DFT results

Sc2CoAl4Ge2 (space group I4/mmm), -1.2% biaxial strain in the (100) plane | DFT (r2SCAN) | computed electronic band gap: 0.0 eV
monoclinic H14 O5 Sn6 (space group C2, no. 5), at a pressure of 3 GPa | optB88-vdW | directional harmonic mean hole mass ⟨1/mh*⟩⁻¹: 1.191 m_e
VBAsO (space group P4/nmm) | DFT (LDA) | magnetization M: 0.7 Bohr magnetons per atom
tetragonal K1 La1 O6 Ru2 (space group P4/mmm, no. 123) | DFT (PBEsol) (remark: doubtful) | atomic volume: 12 Å³/atom
FeIr4Al3 (space group P4/mmm) | PBEsol+DMFT | largest screened d-shell local moment in the paramagnetic phase: 2.922 μB | maximum instantaneous local moment of a d shell: 3.054 μB
cubic Pb1 W3 (space group Pm-3n, no. 223) | SCAN | atomic volume: 17 Å³/atom
trigonal Hf1 S2 Se4 Zr2 (space group P3m1, no. 156), under biaxial strain of -1.5% in the (0001) plane | r2SCAN+rVV10 | relative change in the (0001) interplanar spacing: 0.722 %
tetragonal Ca4 O5 Zn1 (space group I4, no. 79) | MACE-MPA-0 (machine-learned potential) | frequency of the lowest Γ-point optical mode (negative values denote imaginary frequencies): 92.38 cm-1
tetragonal Bi1 In1 Nb2 O8 (space group I-4, no. 82) | CHGNet 0.3.0+D3(BJ) (machine-learned potential) (remark: without LO-TO splitting) | highest-frequency Γ mode without LO–TO splitting: 796 cm-1
ZnSnSSe (space group P63mc), -0.5% biaxial strain in the (0001) plane | r2SCAN+rVV10 | atomic volume: 26 Å³/atom
monoclinic C2H6Hg (space group P21/c, no. 14) | DD-r2SCANH | computed electronic band gap: 6.8 eV
orthorhombic Ge1 Ni1 O3 (space group Cmcm, no. 63) | vdW-DF-cx | magnetization M: 0.4 Bohr magnetons per atom
cubic Hf5 N8 Sn1 (space group F-43m, no. 216) | DFT (r2SCAN) | computed electronic band gap: 1.4 eV
monoclinic Cl6 Mn1 Rh1 (space group C2, no. 5), parallel spins | BEEF-vdW | computed electronic band gap: 0.2 eV
C14H10P2 (space group P21/c) | r2SCAN+D3(BJ)-ATM | computed smallest direct gap: 2.369 eV
trigonal C4 Cr1 Si1 Ti2 (space group P3m1, no. 156), using the Ti2SiMoC4 cell parameters | DFT (PBEsol) | magnetization M: 0.2 Bohr magnetons per atom
Ga4AlN3As2 (space group Cm) | PET-OMAD-S (machine-learned potential) | θD from elastic constants: 446.3 K
rhombohedral Ba1 Cr1 O8 S2 (space group R-3, no. 148) | DFT (PBEsol) | computed electronic band gap: 0.0 eV
Mo4GaGeC2 (space group P-6m2) | DFT (PBEsol) | mean density of states in a window of roughly ±0.2 eV centred on EF: 0.525 states/eV per atom
monoclinic C4H2N4S4 (space group C2/c, no. 15), at a pressure of 3 GPa | HSE06+D3 | computed smallest direct gap: 4.277 eV
SnSeO5 (space group C2/c), at 1.5 GPa | DFT (r2SCAN) | computed electronic band gap: 2.5 eV
tetragonal As2 Cs1 Mg4 P1 (space group P4/mmm, no. 123) | DFT (LDA) | atomic volume: 25 Å³/atom
cubic Cs1 H1 (space group Pm-3m, no. 221), +3% biaxial strain in (111), no Poisson relaxation | DFT (PBEsol) | directional harmonic mean hole mass ⟨1/mh*⟩⁻¹: 0.413 m_e | strain energy Es: 4.115 meV/atom | average in-plane stress (tensile positive): 0.860 GPa
monoclinic B2 Pb1 Sn1 Ti4 (space group P2/m, no. 10) | MACE-MPA-0 (machine-learned potential) | compression modulus: 104 GPa
cubic perovskite SrNbO3 | DFT (PBEsol) | atomic volume: 13 Å³/atom; vs expt.: SrNbO3 (Pnma): volume = 13.07 Å³/atom (diffraction)
cubic Co4 Hf1 In4 Pt4 Zr3 (space group P-43m, no. 215) | LAK | magnetization M: 0.5 Bohr magnetons per atom
monoclinic S2 Sb1 (space group C2/m, no. 12), under biaxial strain of -1.5% in the (001) plane | HSE06+D3(BJ) | computed electronic band gap: 1.8 eV
rhombohedral Co1 Cs1 S2 (space group R3m, no. 160) | PBEsol+DMFT | largest screened d-shell local moment in the paramagnetic phase: 0.050 μB | maximum instantaneous local moment of a d shell: 1.287 μB
cubic As1 Mn3 (space group Pm-3n, no. 223) | DFT (PBEsol) | compression modulus: 209 GPa
FeHf2Si2 (space group Immm) | DFT (PBEsol) (remark: without LO-TO splitting) | highest-frequency Γ mode without LO–TO splitting: 451 cm-1
orthorhombic Fe13 Ni1 (space group Amm2, no. 38), under biaxial strain of -1.5% in the (100) plane | DFT (r2SCAN) (remark: doubtful: it relaxed to a cell whose proportions differ from the given one's by over 8%) | magnetization M: 2.6 Bohr magnetons per atom
monoclinic Ga1 In5 P4 Sb2 (space group Cm, no. 8), under biaxial strain of -1.6% in the (001) plane | PET-OMat-S (machine-learned potential) | strain energy Es: 3.917 meV/atom | average in-plane stress (tensile positive): -1.425 GPa